1. BaPtSb [P-6m2, No. 187]: RPBE (remark: without dispersion, so weakly bound layers or chains may lie too far apart) cell parameter a 4.645 angstrom, lattice parameter c 5.018 angstrom; vs measured: a = 4.535, c = 4.884 Å
2. TiO₂ in the rutile structure with Al on 2 of the Ti sites and 1 O site left vacant in 16 formula units, lowest-energy configuration found, (100) film coherently strained to RuO₂, space group P1, ideal rutile axes: r2SCAN+rVV10 (remark: not checked against measurements; the rutile cell can't hold a distortion that may lower it) a-axis lattice constant 4.503 angstrom, unit cell parameter b 4.466 angstrom, lattice parameter c 3.106 angstrom, cell volume divided by the number of formula units 31.23 Å³, maximum angular distortion of the unit cell from 90° 0.9 degrees
3. rocksalt MgO with 1 Mg replaced by Be in a supercell of 16 formula units, (001) film, -2% biaxial epitaxial strain, Cm phase, apc ≤ bpc: GGA-PBEsol (remark: not checked against measurements) a-axis lattice constant 4.113 angstrom, unit cell parameter b 4.113 angstrom, lattice parameter c 4.253 angstrom, cell volume divided by the number of formula units 17.98 Å³, maximum angular distortion of the unit cell from 90° 0.2 degrees
4. ferroelectric Pca21-phase HfO₂ with uncompensated V_O (3.12% of O sites), relaxed lattice, Hf₃₂O₆₂ simulation cell: GGA-PBEsol (remark: not checked against measurements) a-axis lattice constant 5.227 angstrom, b-axis lattice parameter 5.014 angstrom, lattice constant c 5.022 angstrom